First-principles data

PET-OMat-S+D3(BJ) (machine-learned potential) gives Na2LiRhCl6 in R3 an average volume per atom of 22.6 Å3/atom.
DFT-HSE06 gives AlInGa2S4Se2 in P1 (+2.4% uniaxial strain along [010], other dimensions held) (remark: without LO-TO splitting) a highest phonon wavenumber at q = 0 (without LO–TO splitting) of 430 cm^-1.
DFT-PBEsol predicts that Ga2Sb in P63/mmc (uniaxial strain ∥ [0001]: +1.2%) has an average volume per atom of 21.4 Å3/atom.
r2SCAN-L predicts that Cs2Zn2AsP in C2/m (remark: doubtful: it includes the strain energy of another functional's geometry) has a formation energy per atom of -0.52 eV/atom.
r2SCAN+rVV10 gives Zr3Te3SSe2 in Cm an avg. distance from S to its 3 NNs of 2.568 Å and an avg. distance from Te to its 3 NNs of 2.905 Å.
DFT-PBEsol gives MgGa2SnAs4 in I-42m a calculated band-gap energy of 0.30 eV.
r2SCAN+rVV10 gives Ni2InAuSn2 in P-4m2 (using the Cu2InAuSn2 cell parameters) a DOS near EF (about ±0.2 eV) of 0.492 states/eV per atom.
GW (G0W0 from r2SCAN) gives Sr2ZnS2F2 in P-4m2 a calculated minimum direct energy gap of 4.492 eV.
DFT (LDA) predicts that BaAs3 in C2/m (biaxial ε∥ = +1.6%, (001) plane) has a DOS near EF (about ±0.2 eV) of 0.116 states/eV per atom.
DFT-r2SCAN predicts that B5N4Sb in Imm2 (using the B5N4As cell parameters) has a softest optical mode frequency at q = 0 (negative if unstable) of 173.7 cm^-1.
DFT-PBEsol gives Al2SiS in I-42d (uniaxial strain ∥ [100]: +1%) an average volume per atom of 21.6 Å3/atom.
DFT-HSE06 predicts that SnHg3ZnS5 in R3m has an average volume per atom of 26.1 Å3/atom.
DFT-r2SCAN predicts that zircon-type HfSiO4 (at 5 GPa) (remark: without LO-TO splitting) has a highest phonon wavenumber at q = 0 (without LO–TO splitting) of 1060 cm^-1. Measurements on HfSiO4 (I41/amd) at ambient pressure find a highest zone-centre phonon of 1018 cm⁻¹ (Raman spectroscopy).
DFT-HSE06 gives ZrTa2C in Cmmm (+2% biaxial strain in the (001) plane) (remark: without LO-TO splitting) a highest phonon wavenumber at q = 0 (without LO–TO splitting) of 755 cm^-1.
DFT-r2SCAN gives Nb6AlIn2C3 in Cm a DOS near EF (about ±0.4 eV) of 0.368 states/eV per atom, a highest Gamma-point phonon wavenumber of the calculated cell of 632.0 cm^-1 and a Nb2InC–Nb2AlC mixing energy (R3m endmembers as reference) of 10.36 meV atom⁻¹.
AM05 gives B1 ZnO (+1% strain along [001], no Poisson relaxation) a calculated band-gap energy of 0.86 eV. In the lab, unstrained ZnO (phase not stated) shows a band gap of 3.37 eV (direct, bulk, approximate).
PET-MAD-S 1.6+D3(BJ) (machine-learned potential) gives Ca2Mg2PAsI2 in P2/m a G_Hill of 25.12 GPa, an isotropic Young's modulus in the Voigt–Reuss–Hill (VRH) scheme of 61.36 GPa, a highest Gamma-point phonon wavenumber of the calculated cell of 336.7 cm^-1, a ν (Hill average) of 0.222, a polycrystalline longitudinal sound velocity of 4.351 km/s and a polycrystalline transverse sound velocity of 2.602 km/s.
DFT-PBEsol predicts that Ag6In in C2/m has a softest optical mode frequency at q = 0 (negative if unstable) of 72.17 cm^-1.
DFT-HSE06 gives ordered In0.5Ga0.25Al0.25P in Cm (biaxial ε∥ = -3.6%, (100) plane) a calculated band-gap energy of 1.63 eV. Experiment gives unstrained In0.5Ga0.25Al0.25P (alloy, F-43m) a band gap of 2.25 eV (disordered alloy, at direct-indirect crossover composition).
DFT-r2SCAN predicts that TiSb2 in I4/mmm has a resistivity–mean free path product in the basal plane of 11.56 10⁻¹⁶ Ω m² and a ρ0 × λ (∥ c) of 11.43 10⁻¹⁶ Ω m².
DFT (LDA) predicts that ScAsS3Se in P1 has a conduction-band effective mass of 0.73 m0.
DFT-r2SCAN gives ordered Rb0.5Cs0.5NaSe0.5S0.5 in Imm2 a softest optical mode frequency at q = 0 (negative if unstable) of 46.16 cm^-1, an average high-frequency dielectric constant of 3.542 and a n_avg (long-wavelength limit, mean over directions) of 1.882.
DFT-PBEsol predicts that TiTa2Nb3N6 in P3m1 (remark: without LO-TO splitting) has a highest phonon wavenumber at q = 0 (without LO–TO splitting) of 631 cm^-1.
vdW-DF predicts that KGaPo2 in I4/mcm has a calculated band-gap energy of 0.41 eV.
PBEsol+DMFT predicts that CrSnO2 in P63/mmc (biaxial ε∥ = -0.75%, (11-20) plane) has a maximum long-time d-shell magnetic moment in the paramagnetic phase of 2.937 Bohr magnetons and a largest instantaneous d-electron local moment of 3.074 Bohr magnetons.
HISS+SOC gives TiO2 in Pnma a calculated band-gap energy of 4.82 eV. Measurements on TiO2 (anatase, I41/amd) find a band gap of 3.2 eV.
DFT-r2SCAN predicts that NiWP2 in P63/mmc has an a-axis lattice constant of 3.334 Å, a lattice constant c of 11.16 Å, a mass per unit volume of 9.414 g cm⁻³ and a ⟨dNN⟩ of 2.340 Å.
DFT-r2SCAN gives ThOsH6 in R-3m (+1% biaxial strain in the (10-10) plane) a softest optical mode frequency at q = 0 (negative if unstable) of 58.11 cm^-1, an average high-frequency dielectric constant of 8.148 and a n_avg (long-wavelength limit, mean over directions) of 2.854.
PET-MAD-S 1.6+D3(BJ) (machine-learned potential) gives TiSnS4 in I-4 a softest optical mode frequency at q = 0 (negative if unstable) of 92.09 cm^-1.
optB88-vdW gives wurtzite InP in P63mc (biaxial ε∥ = -3%, (10-10) plane) an average volume per atom of 25.9 Å3/atom. In experiments on unstrained InP (F-43m), the volume is 25.41 Å³/atom (diffraction).
HSE12 predicts that WV3C4 in P-6m2 has a DOS near EF (about ±0.2 eV) of 0.428 states/eV per atom.
r2SCAN+rVV10 gives Ta2IrAl3 in P63/mmc an average volume per atom of 15.2 Å3/atom.